How well do first-principles methods describe Sn2IF3 (Cmcm)?

### Volume
| source | value | notes |
|---|---|---|
| expt. | 22.97 Å³/atom | diffraction |
| r2SCAN+rVV10 | 22.01 Å³/atom | calculated |
| PBEsol+D3 | 21.78 Å³/atom | calculated |
| DFT-LDA | 20.8 Å³/atom | calculated |
| r2SCAN+SOC | 23.06 Å³/atom | calculated |
| HSE | 23.59 Å³/atom | calculated |
| GGA-PBEsol | 21.79 Å³/atom | calculated |
| r²SCAN | 23.05 Å³/atom | calculated |
| PET-MAD-S 1.6 (machine-learned potential) | 22.9 Å³/atom | calculated |